Ga₂S₃ (No. 20) by r2SCAN+rVV10 → formation energy -0.81 eV per atom; vs experimental value: Ga2S3 (Cc): formation enthalpy = -516 kJ/mol (298 K, thermochemical tables)
OsFeY (No. 62) by r2SCAN meta-GGA → V/N 18.3 Å³ per atom